Computed values

When B2 MgAu (Pm3̄m, cubic) is calculated with PW91, the bulk modulus is 83 GPa. When Co1 Si1 V1 (F4̄3m, cubic) is calculated with GGA-PBEsol, the bulk modulus is 208 GPa. We ran PBE+D3(BJ) on CdI2-type zirconium diselenide (with the lattice vectors of SnSe₂) and found that its bulk modulus is 30 GPa. When Ga1 In3 N3 Sb1 (Pm, monoclinic) is calculated with PET-OMAD-S (machine-learned potential), the bulk modulus is 66 GPa. When ordered Al₀.₇₅In₀.₂₅N (Pm3̄m, cubic) is calculated with LDA, the bulk modulus is 248 GPa. When N8 Pb3 Si3 (C2, monoclinic) is calculated with PET-OMat-S (machine-learned potential), the bulk modulus is 128 GPa. We ran MACE-MPA-0 (machine-learned potential) on ScGaAl6N8 (C2/m) and found that its bulk modulus is 229 GPa. When pyrite-type platinum diphosphide is calculated with r²SCAN, the bulk modulus is 193 GPa. When Al1 Ga1 In2 P4 (P3m1, trigonal) (with the lattice vectors of In₂GaAlAs₄) is calculated with GGA-PBE, the bulk modulus is 37 GPa. We ran MACE-MPA-0 (machine-learned potential) on Nb1 Ru3 Ti2 (P4/mmm, tetragonal) and found that its bulk modulus is 218 GPa. In the lab, Au (Fm-3m) shows a bulk modulus of 167 GPa. When fcc gold is calculated with GGA-PBEsol, the bulk modulus is 174 GPa. We ran PET-OMAD-S (machine-learned potential) on La2Sc2SnSi (I4mm) and found that its bulk modulus is 61 GPa. When Al4 N3 P1 (P4̄3m, cubic) is calculated with PET-OMAD-S (machine-learned potential), the bulk modulus is 157 GPa. We ran PET-OMat-S (machine-learned potential) on Ta4WN5 (P-6m2) and found that its bulk modulus is 343 GPa. Measurements on HfS2 (P-3m1) find a bulk modulus of 31.9 GPa. We ran SevenNet-l3i5+D3(BJ) (machine-learned potential) on hafnium disulfide (Pa3̄, cubic) and found that its bulk modulus is 106 GPa. Experiment gives YAlO3 (GdFeO3-type perovskite, Pnma) a bulk modulus of 192 GPa (isothermal, from high-pressure compression). When yttrium orthoaluminate (R32, rhombohedral) is calculated with GGA-PBE, the bulk modulus is 171 GPa. When PdPt3Se3Te (Pm) is calculated with MACE-MPA-0 (machine-learned potential), the bulk modulus is 86 GPa. We ran MACE-MPA-0+D3(BJ) (machine-learned potential) on Hf1 S1 Se1 (P3m1, trigonal) and found that its bulk modulus is 36 GPa. When B4 N3 P1 (P6̄m2, hexagonal) is calculated with PBE+D3(BJ), the bulk modulus is 105 GPa. When ordered HgS₀.₅Se₀.₅ (P4̄m2, tetragonal) is calculated with GGA-PBE, the bulk modulus is 46 GPa. When In2AlP2As (P3m1) (on the lattice of In2GaP2As) is calculated with GGA-PBEsol, the bulk modulus is 68 GPa. As measured, BaSnO3 (Pm-3m) has a bulk modulus of 178 GPa (cubic perovskite, powder, high-pressure x-ray diffraction). When perovskite barium stannate is calculated with GGA-PBEsol (remark: doubtful: two programs disagree under PBEsol), the bulk modulus is 151 GPa. We ran MACE-MPA-0 (machine-learned potential) on PbZrO2Se (P4/mmm) and found that its bulk modulus is 101 GPa. When ZrC (Fm-3m) is measured, the bulk modulus is 223 GPa (rock salt, single crystal, from measured single-crystal elastic constants). We ran GGA-PBE on B1 zirconium carbide and found that its bulk modulus is 223 GPa. Measurements on Pt (Fm-3m) find a bulk modulus of 277 GPa (298 K). When Pt (Fm-3m) is calculated with GGA-PBEsol, the bulk modulus is 294 GPa. When Er1 Fe1 Ni1 Si2 (I4̄m2, tetragonal) is calculated with MACE-MPA-0 (machine-learned potential), the bulk modulus is 134 GPa. When Ag1 Cu1 O4 (Imma, orthorhombic) is calculated with MACE-MPA-0 (machine-learned potential), the bulk modulus is 34 GPa. When Al1 Ga1 In2 S6 (P6̄m2, hexagonal) is calculated with SevenNet-0 (machine-learned potential), the bulk modulus is 72 GPa. Measurements on GeO2 (amorphous) find a bulk modulus of 23 GPa. When cristobalite-type germanium dioxide (P4₁2₁2, tetragonal) is calculated with GGA-PBEsol, the bulk modulus is 18 GPa. We ran PET-MAD-S 1.6+D3(BJ) (machine-learned potential) on BiSbSeTe2 (R3m) and found that its bulk modulus is 32 GPa. We ran LDA on calcium nitride fluoride (P3̄m1, trigonal) and found that its bulk modulus is 77 GPa. We ran GGA-PBE on Ni6CSn2 (P-62m) and found that its bulk modulus is 155 GPa.